| Compound | Symmetry | Functional | Unit-cell parameter a [Å] | Unit-cell parameter c [Å] | lab value |
|---|---|---|---|---|---|
| OsAl2 | I4/mmm | vdW-DF3-opt2 | 3.171 | 8.300 | a = 3.162, c = 8.302 Å |